First-principles data

LaNiAl3 (I-4m2), on the lattice of LaNiGa3 | PBEsol | average DOS within approximately ±0.2 eV of the Fermi level 0.561 states/eV per atom
Nb2Ba2O7 (No. 12), -3% uniaxial strain along [010] | evGW0@r2SCAN | calculated smallest direct gap 5.930 eV
MoGeAs (No. 129), on the lattice of NbGeAs | LDA (VWN) | average DOS within approximately ±0.2 eV of the Fermi level 0.767 states/eV per atom
HfSc2O5 (No. 15) | HLE16 (remark: doubtful) | electron effective mass m* 2.27 m0
GaAsSSe3 (No. 1), on the lattice of InAsSSe3 | PBEsol | mean nearest-neighbour (NN) spacing 2.300 angstrom | average distance from the Ga site to its 4 nearest neighbors 2.401 angstrom
ZrS2 (I4/m) | r2SCAN | frequency of the lowest Γ-point optical mode (negative values denote imaginary frequencies) 61.47 1/cm | orientation-averaged phonon thermal conductivity at 300 K 3.415 W/(m·K) | κL perpendicular to c at 300 K 2.222 W/(m·K) | κL,c(300 K) 5.803 W/(m·K) | directionally averaged lattice thermal conductivity at 300 K without isotope scattering 3.436 W/(m·K); vs observed: ZrS2 (P-3m1): thermal conductivity = 2.22 W/(m K)
GaScCu2S4 (No. 82) | MACE-MPA-0 (machine-learned potential) | formation energy per atom -0.86 eV atom⁻¹
In3Pd2Ni (No. 164) | SevenNet-0 (machine-learned potential) | Voigt–Reuss–Hill shear modulus 9.26 GPa | VRH Young's modulus 27.03 GPa | elastic constant C11 137.6 GPa | elastic constant C12 108.0 GPa | elastic constant C13 94.10 GPa | elastic constant C33 151.8 GPa
AgVZr (No. 129), at 5 GPa | r2SCAN-L | average DOS within approximately ±0.2 eV of the Fermi level 0.824 states/eV per atom
AlGa2P2As (No. 164) | PBEsol | average DOS within approximately ±0.2 eV of the Fermi level 0.425 states/eV per atom
CaSb2S3O (Cm), on the lattice of CaIn2S3O | r2SCAN | frequency of the lowest Γ-point optical mode (negative values denote imaginary frequencies) -134.1 1/cm
SnO (No. 31), -2% biaxial strain in the (001) plane | r2SCAN+rVV10 | cell volume per atom 18.9 Å³/atom; vs observed: unstrained SnO (P4/nmm): volume = 17.46 Å³/atom (diffraction)
RbAlPH (P63mc), +3% biaxial strain in the (0001) plane | SCAN | calculated smallest direct gap 2.773 eV
Au3Ti2 (No. 12) | PBEsol (remark: without LO-TO splitting) | ω_max(Γ) 229 1/cm
NbYb6O12 (No. 148) | PBEsol | Voigt–Reuss–Hill shear modulus 69.59 GPa | VRH Young's modulus 182.0 GPa | elastic constant C11 251.9 GPa | elastic constant C12 123.3 GPa | elastic constant C13 99.53 GPa | elastic constant C33 272.9 GPa
InCo2Ti (No. 225) | PBEsol | average DOS within approximately ±0.2 eV of the Fermi level 0.462 states/eV per atom | ⟨vF⟩ 3.275 10⁵ m/s | spin polarization near the Fermi level 69.26 % | largest atomic spin magnetic moment 0.637 Bohr magnetons
GeAlSbSe (No. 156) | HSE06+D3(BJ) | electron effective mass m* 0.34 m0
AuAgNa2F8 (No. 69) | r2SCAN+D3(BJ) | average ε∞ 2.610 | static refractive index n(0) averaged over directions 1.615
B-V2O5 (C2/c), +4.5% biaxial strain in the (010) plane | HSE06 | calculated smallest direct gap 2.856 eV; vs observed: unstrained V2O5 (Pmmn): smallest direct gap = 2.3 eV (powder, diffuse reflectance)
Ba2LiO3 (Immm) | r2SCAN | cell volume per atom 17.2 Å³/atom
AlTl2NaF6 (No. 225) | r2SCAN | harmonic mean of the directional hole effective masses 1.125 m0
ZnLiCsSe2 (No. 119) | r2SCAN+D3(BJ) | frequency of the lowest Γ-point optical mode (negative values denote imaginary frequencies) 62.61 1/cm | average ε∞ 4.761 | static refractive index n(0) averaged over directions 2.182 | birefringence Δn (ne − no) -0.145
Ga2InP2As (No. 119), at 1 GPa | GFN1-xTB (tight binding) | cell volume per atom 23.3 Å³/atom
hcp In | LDA | average DOS within approximately ±0.2 eV of the Fermi level 0.445 states/eV per atom | ⟨vF⟩ 14.35 10⁵ m/s
CsRbAuCl (F-43m) | LDA | calculated smallest direct gap 3.246 eV
CuBC4N4 (No. 215), -0.8% biaxial strain in the (001) plane | HSE06 | calculated smallest direct gap 4.979 eV
CrRbSe2 (No. 119) | WC | average DOS within approximately ±0.2 eV of the Fermi level 0.479 states/eV per atom | ⟨vF⟩ 3.093 10⁵ m/s | spin polarization near the Fermi level 100 % | largest atomic spin magnetic moment 3.227 Bohr magnetons
γ-GaSe (No. 160), +3% shear strain between [11-20] and [1-100] | SCAN+rVV10 | E(ε) − E(0) 2.812 meV/atom | shear stress 1.188 GPa
Sn3SiO8 (R-3) | r2SCAN | a-axis length 6.885 angstrom | c 8.792 angstrom | density ρ 7.069 g/cm³ | mean nearest-neighbour (NN) spacing 1.900 angstrom
Mo2SSeTe2 (Pm) | MS-B86bl (remark: doubtful: it includes the strain energy of another functional's geometry) | formation energy per atom -0.39 eV atom⁻¹
BeZnCd4Se6 (Cm) | HSE06 | frequency of the lowest Γ-point optical mode (negative values denote imaginary frequencies) 43.23 1/cm
Sr2B2S5 (No. 1) | PBEsol | cell volume per atom 24.7 Å³/atom